[MACE-MPA-0 (machine-learned potential)] TiPtAuZn (#119) (remark: doubtful: it relaxed to a cell whose proportions differ from the given one's by over 8%): formation energy per atom = -0.53 eV atom⁻¹
[MS1] CaAl4 (#139): calculated bandgap energy = 0.00 eV
[LDA] Cd4ZnTe5 (#119): calculated direct gap Eg,dir = 0.702 eV [measured: Cd4ZnTe5 (alloy, F-43m): band gap 1.57 eV (300 K, optical transmission cut-on)]
[PBEsol+D3] Ag2CdSiSeTe3 (#8): formation energy per atom = -0.07 eV atom⁻¹
[WC] Al3P2As (I-4m2): calculated direct gap Eg,dir = 1.744 eV
[HSE06] GaMoO4F (#129), under 8 GPa pressure (remark: without LO-TO splitting): top zone-centre optical mode = 1064 cm^-1
[PET-OMAD-S (machine-learned potential)] TaGe2 (#70): lowest ω_opt(Γ) (< 0 if imaginary) = 104.9 cm^-1
[optB88-vdW] ZnGe2 (Fm-3m): mean atomic volume = 20.0 Å^3/atom